{"formula": "YSiTe3", "sg": "R-3", "case": "hydrogen in an interstitial position (H_i)", "xc": "the study of a defect (r2SCAN+rVV10, against HSE06's band edges)", "mid-gap defect formation energy in the most favourable chemical-potential limit [eV]": 1.56}
{"formula": "SrCaSi", "sg": "Pnma", "xc": "the study of doping limits (r2SCAN+rVV10, against HSE06's band edges)", "p-type doping limit relative to the valence band maximum [eV]": -0.29, "n-type doping limit below the CBM [eV]": -0.77}
{"formula": "Th3Pt3Sb4", "sg": "I-43d", "xc": "r²SCAN", "ΔEf [eV atom⁻¹]": -1.27}
{"formula": "(0001)-oriented LaAlGeTe surface", "sg": "P-3m1", "xc": "r2SCAN+rVV10", "vacuum work function [eV]": 5.95}
{"formula": "Ca2TaSbO7", "sg": "C2/m", "xc": "r²SCAN", "ΔEf [eV atom⁻¹]": -2.83}
{"formula": "TlLaSe2", "sg": "P63/mmc", "xc": "r²SCAN", "total magnetic moment per atom [μB per atom]": 0.00}
{"formula": "MgMnTa4O12", "sg": "Cmmm", "xc": "HSE06", "computed bandgap energy [eV]": 3.28}
{"formula": "Cu2Zn2Ge", "sg": "P-3m1", "xc": "GGA-PBEsol", "total magnetic moment per atom [μB per atom]": 0.00}
{"formula": "TiTaSi2", "sg": "P2_1/m", "xc": "GGA-PBEsol", "B0 [GPa]": 185}
{"formula": "Ti2V2Mo6ZnGe3C8", "sg": "Aem2", "xc": "r²SCAN", "B0 [GPa]": 231}
{"formula": "Rb3TlBi4Se8", "sg": "R-3m", "case": "neutral bismuth vacancy defect (Vac_Bi)", "xc": "r2SCAN+rVV10", "vacancy-induced change in total magnetic moment [Bohr magnetons]": 1}
{"formula": "DyCo2In", "sg": "Pmma", "xc": "r²SCAN", "ΔEf [eV atom⁻¹]": -0.31}
{"formula": "BaTiO3", "sg": "P-1", "xc": "HSEsol", "atomic volume [Å³ per atom]": 17.2, "experiment": "BaTiO3 (R3m): volume 12.83 Å³/atom (diffraction)"}
{"formula": "(110)-oriented K2NiF4-type Ca2GeO4 surface", "xc": "r2SCAN+rVV10", "remark": "may be polar", "E_surf [J/m2]": 2.60}
{"formula": "(010)-oriented MgInPTe surface", "sg": "Pmn2_1", "xc": "r2SCAN+rVV10", "E_surf [J/m2]": 0.55}
{"formula": "Na2Sr3LaCuZn4Si5", "sg": "R3m", "xc": "r2SCAN+rVV10", "atomic volume [Å³ per atom]": 22.3}